DFT results

formula, symmetry, observed, theory, result
CoV₂O₆·2H₂O, Pnma, -, r²SCAN+U, enthalpy of formation -1.7 eV/atom
SrNi2(PO4)2, R-3, -, r²SCAN+U shifted to the HSE06 gap, photon energy at which the direct absorption coefficient reaches 1 μm⁻¹ 5.62 eV; calculated offset of the absorption onset above the band gap 0.00 eV; photon energy at which the direct absorption coefficient reaches 10 μm⁻¹ 5.75 eV; absorption coefficient at 589 nm from direct transitions 0.00 per μm; theoretical maximum power conversion efficiency of a 0.5 μm thick solar cell from direct absorption 0.0 %
Ba₂BiV₃O₁₁, P2₁/c, volume = 15.39 Å³/atom (diffraction), r2SCAN meta-GGA, atomic volume 16 Å³ per atom
La₂Rh₂Sn, C2/c, -, r2SCAN meta-GGA, atomic volume 24 Å³ per atom